Computed values

1. Dy3Au3Sb4 (I-43d): r2SCAN (remark: without LO-TO splitting) maximum zone-center phonon frequency (no LO-TO splitting) 174 cm-1
2. BaTm2S4 (Pnma): r2SCAN+rVV10 (remark: without LO-TO splitting) maximum zone-center phonon frequency (no LO-TO splitting) 334 cm-1
3. Ti(SeO3)2 (P2_1/c): r2SCAN (remark: without LO-TO splitting) maximum zone-center phonon frequency (no LO-TO splitting) 916 cm-1
4. TlInS2 (R-3m): r2SCAN (remark: without LO-TO splitting) maximum zone-center phonon frequency (no LO-TO splitting) 279 cm-1
5. La2PdPtO6 (C2/m): r2SCAN (remark: has imaginary modes; without LO-TO splitting) maximum zone-center phonon frequency (no LO-TO splitting) 653 cm-1
6. orthorhombic Zr2WO4(PO4)2: r2SCAN (remark: without LO-TO splitting) maximum zone-center phonon frequency (no LO-TO splitting) 1191 cm-1
7. ScTaNbO6 (P4_2nm): r2SCAN (remark: without LO-TO splitting) maximum zone-center phonon frequency (no LO-TO splitting) 818 cm-1
8. MgO (Ibam): r2SCAN (remark: without LO-TO splitting) maximum zone-center phonon frequency (no LO-TO splitting) 682 cm-1; vs experimental value: MgO (rocksalt, Fm-3m): highest zone-centre phonon 396 cm⁻¹ (single crystal, 300 K, infrared spectroscopic ellipsometry)
9. NiPS4 (P-1): r2SCAN+rVV10 (remark: without LO-TO splitting) maximum zone-center phonon frequency (no LO-TO splitting) 611 cm-1
10. BaSc2(SeO3)4 (P-1): r2SCAN (remark: has imaginary modes; without LO-TO splitting) maximum zone-center phonon frequency (no LO-TO splitting) 883 cm-1
11. AlGeS (R-3m): r2SCAN+rVV10 (remark: without LO-TO splitting) maximum zone-center phonon frequency (no LO-TO splitting) 439 cm-1
12. K3AmF8 (I4/mmm): r2SCAN (remark: has imaginary modes; without LO-TO splitting) maximum zone-center phonon frequency (no LO-TO splitting) 488 cm-1
13. Zn2In2F7 (C2/m): r2SCAN (remark: has imaginary modes; without LO-TO splitting) maximum zone-center phonon frequency (no LO-TO splitting) 431 cm-1
14. SnSe (P2_1/m): r2SCAN+rVV10 (remark: without LO-TO splitting) maximum zone-center phonon frequency (no LO-TO splitting) 164 cm-1
15. 2H-WS2 (P63/mmc): r2SCAN+rVV10 (remark: without LO-TO splitting) maximum zone-center phonon frequency (no LO-TO splitting) 442 cm-1; vs experimental value: highest zone-centre phonon 438 cm⁻¹ (at 300 K, by infrared reflectance, on a pressed pellet)
16. SrNb2O6 (P6_3/mcm): r2SCAN (remark: has imaginary modes; without LO-TO splitting) maximum zone-center phonon frequency (no LO-TO splitting) 743 cm-1
17. ZnS2O7 (P-1): r2SCAN (remark: without LO-TO splitting) maximum zone-center phonon frequency (no LO-TO splitting) 1355 cm-1
18. Y2Cr2O7 (I4_1/a): r2SCAN+U (remark: without LO-TO splitting) maximum zone-center phonon frequency (no LO-TO splitting) 710 cm-1
19. ZnNiF5 (C2/c): r2SCAN+U (remark: without LO-TO splitting) maximum zone-center phonon frequency (no LO-TO splitting) 644 cm-1
20. Fe3(PO4)2·8H2O (C2/m): r2SCAN+U+rVV10 (remark: without LO-TO splitting) maximum zone-center phonon frequency (no LO-TO splitting) 3564 cm-1
21. YInTeO6 (P312): r2SCAN (remark: without LO-TO splitting) maximum zone-center phonon frequency (no LO-TO splitting) 708 cm-1
22. Bi2OF4 (C2/c): r2SCAN (remark: without LO-TO splitting) maximum zone-center phonon frequency (no LO-TO splitting) 515 cm-1
23. Sr2AgCuO4 (P4/mmm): r2SCAN (remark: without LO-TO splitting) maximum zone-center phonon frequency (no LO-TO splitting) 552 cm-1
24. BiMg2AlO6 (R3): r2SCAN (remark: without LO-TO splitting) maximum zone-center phonon frequency (no LO-TO splitting) 660 cm-1
25. BaMnSbF (P4/nmm): PBEsol+U (remark: without LO-TO splitting) maximum zone-center phonon frequency (no LO-TO splitting) 241 cm-1
26. PdInF6 (P-1): r2SCAN (remark: without LO-TO splitting) maximum zone-center phonon frequency (no LO-TO splitting) 582 cm-1
27. K3V(O2)4 (I-42m): r2SCAN (remark: without LO-TO splitting) maximum zone-center phonon frequency (no LO-TO splitting) 965 cm-1; vs experimental value: highest zone-centre phonon 888 cm⁻¹ (powder, room-temperature Raman)
28. BiRhTiO6 (P312): r2SCAN (remark: without LO-TO splitting) maximum zone-center phonon frequency (no LO-TO splitting) 645 cm-1
29. ZnAl4S7 (Pmn21): r2SCAN+rVV10 (remark: without LO-TO splitting) maximum zone-center phonon frequency (no LO-TO splitting) 535 cm-1
30. Cu(SCN)2 (P-1): r2SCAN+rVV10 (remark: without LO-TO splitting) maximum zone-center phonon frequency (no LO-TO splitting) 2159 cm-1
31. LaScSb (I4/mmm): r2SCAN+rVV10 (remark: without LO-TO splitting) maximum zone-center phonon frequency (no LO-TO splitting) 229 cm-1
32. KMgAs (P4/nmm): r2SCAN+rVV10 (remark: without LO-TO splitting) maximum zone-center phonon frequency (no LO-TO splitting) 303 cm-1